## tetragonal C1 Mo1 V1 in I-4m2, #119
r²SCAN results
density of states within about 0.2 eV of the Fermi energy: 0.701 states/eV per atom

## tetragonal N2 Na1 Y1 Zn1 in I4mm, #107
PBE results
remark: without LO-TO splitting
highest phonon wavenumber at q = 0 (without LO–TO splitting): 775 cm⁻¹

## orthorhombic Mg1 O2 Zn1 (010) surface in Pmc2_1, #26, thickness t = 5.6 Å
r²SCAN results
computed lowest direct band-gap energy E_dir: 2.503 eV
experimental value: Mg1 O2 Zn1 (alloy, P63mc): band gap = 4.5 eV (film)

## hexagonal P1 W1 (11-20) surface in P-6m2, #187, thickness t = 4.8 Å
PBEsol results
E_surf: 2.44 J m⁻²